Simulation summary

Formula; Symmetry; System; measured; Functional; Result
AlB2-type zirconium boride; -; -2% uniaxial strain along [0001]; unstrained ZrB2 (P6/mmm): volume = 10.18 Å³/atom (diffraction); HSE06; mean atomic volume 10.0 Å^3/atom
MnFe3Si4; R3, no. 146; +1.6% biaxial strain in the (0001) plane; -; MACE-MPA-0 (machine-learned potential); mean atomic volume 11.3 Å^3/atom
BeZnTe2; P-4m2, no. 115; -; -; PBEsol; mean atomic volume 24.9 Å^3/atom
Pb2BeSTe2; I4/mmm, no. 139; -; -; SevenNet-0 (machine-learned potential); lowest zone-center optical phonon frequency (negative if imaginary) -336.5 1/cm